Calculated properties

compound	space group	system	theory	result	experiment
ordered Sn₀.₅Ge₀.₅Se₂	I4̄, tetragonal	(001) in-plane biaxial strain of +0.75%	PBE	conduction-band effective mass 0.28 m_0	-
C₄Ge₃Si₆Sn	R3m, rhombohedral	-	PBE	unit-cell parameter a 3.177 Å; length of lattice vector c 71.32 Å; crystal density 4.420 g/cc; mean nearest-neighbour (NN) spacing 2.099 Å	-
KNbO₆SrZr	P4/nmm, tetragonal	(001) in-plane biaxial strain of +2.25%	PET-MAD-S 1.6 (machine-learned potential)	V/N 14.1 Å³/atom	-
CdTe	-	-	PBE+SOC	theoretical smallest direct gap 0.299 eV	band gap 1.5 eV (sphalerite, at Γ)
AuCuNa₄P₂	C2/m, monoclinic	(100) in-plane biaxial strain of +3%	PBE	unit-cell parameter a 6.805 Å; lattice constant b 8.993 Å; length of lattice vector c 5.672 Å; crystal density 3.966 g/cc; mean nearest-neighbour (NN) spacing 2.646 Å; d_min(P–first shell) 2.244 Å	-
B2 RhY	Pm3̄m, cubic	-	PBEsol	V/N 19.3 Å³/atom	volume 19.77 Å³/atom (diffraction)
CuO₃Si	Imm2, orthorhombic	-	PBEsol	net magnetization 0.18 μB per atom	-
Al₃C₅Ta₃	P6₃/mmc, hexagonal	-	PBEsol	DOS near E_F (about ±0.4 eV) 0.256 states/eV per atom	-